HSEsol gives KNa4CuO2Se [No. 123] (+3% strain along [001], no Poisson relaxation) a calculated E_g (direct) of 2.684 eV.

HSE06 predicts that BaTiNiAs2 [No. 119] has a calculated E_g (direct) of 0.479 eV.

B1WC predicts that RbK2ScBr6 [No. 146] has a calculated E_g (direct) of 4.934 eV.

HSE06+D3(BJ) gives dehydroxylated pyrophyllite (Al2Si4O11) [No. 2] a calculated E_g (direct) of 6.181 eV.

GW (G0W0@r2SCAN) gives ordered In0.5Al0.5P [No. 156] (uniaxial strain ε = -2.25% along [0001]) a calculated E_g (direct) of 2.505 eV. Experiment gives In0.5Al0.5P (zincblende random alloy, F-43m) a smallest direct gap of 2.6 eV (film, low-temperature optical absorption).

mTASK gives wurtzite InN (ε_biax = -3% in the (10-10) plane) a calculated E_g (direct) of 0.458 eV. Experimentally, unstrained InN (wurtzite, P63mc) has a band gap of 0.7 eV (298 K, approximate).

revM11 gives Ag2HgBr2I2 [No. 1] (+1.5% (010) biaxial strain, out-of-plane dimension fixed) a calculated E_g (direct) of 6.707 eV.

mBEEF gives LiCa2AgBr6 [No. 146] (+4.5% strain along [1-100], no Poisson relaxation) a calculated E_g (direct) of 4.037 eV.

CAM-B3LYP predicts that LuScB2O6 [No. 148] (uniaxial strain ε = +0.5% along [0001]) has a calculated E_g (direct) of 9.949 eV, a strain-induced change in total energy of 0.122 meV/atom and a uniaxial tensile stress (negative in compression) of 0.736 GPa.

DD-RSH-CAM predicts that rock-salt CaO [Fm-3m] (+1.6% biaxial strain in the (111) plane) has a calculated E_g (direct) of 7.560 eV. Measurements on unstrained CaO (NaCl structure, Fm-3m) find a smallest direct gap of 6.88 eV (2 K, at X).

v2-sregTM gives Ba6Se3TeS2 [C2/m] (-1% biaxial strain in the (001) plane) a calculated E_g (direct) of 1.921 eV.

HSE06 predicts that Pb3Mg3Se5Te [No. 156] (keeping the Cd3Mg3Se5Te lattice) has a calculated E_g (direct) of 1.640 eV.

HISS predicts that ordered In0.5Ga0.5As [No. 8] has a calculated E_g (direct) of 1.096 eV. Experimentally, In0.5Ga0.5As (alloy, F-43m) has a band gap of 0.75 eV.

GW (G0W0@HSE06) gives CsZnSb [No. 187] a calculated E_g (direct) of 1.406 eV.

r2SCAN predicts that Na2LaBiS4 [No. 10] (uniaxial strain ε = +1.5% along [100]) has a calculated E_g (direct) of 2.502 eV.

DD-r2SCANH+SOC gives KSbF6 [No. 148] a calculated E_g (direct) of 11.92 eV.

HSE06 predicts that Cs3TaSeTe3 [R3m] has a calculated E_g (direct) of 2.387 eV.

PBEsol0 gives BaLuCuSe3 [No. 63] a calculated E_g (direct) of 2.668 eV.

DD-RSH-CAM+SOC predicts that Cd3Be2S4Se [R3m] has a calculated E_g (direct) of 2.041 eV.

TASK gives Rb2SCl6 [Fm-3m] (-0.5% uniaxial strain along [111]) a calculated E_g (direct) of 2.849 eV.

r2SCAN predicts that RbNa2BN2 [No. 139] (keeping the KNa2BN2 lattice) has a calculated E_g (direct) of 3.321 eV.

HSE06 predicts that Cd5OTe4 [I-4m2] has a calculated E_g (direct) of 1.263 eV.

r2SCAN predicts that ordered Ga0.2Al0.8P0.4As0.6 [No. 119] has a calculated E_g (direct) of 1.884 eV.

DSH predicts that SnS2 [No. 33] has a calculated E_g (direct) of 3.530 eV. In the lab, SnS2 (CdI2 type, P-3m1) shows a smallest direct gap of 2.88 eV (single crystal, forbidden direct transitions, optical absorption).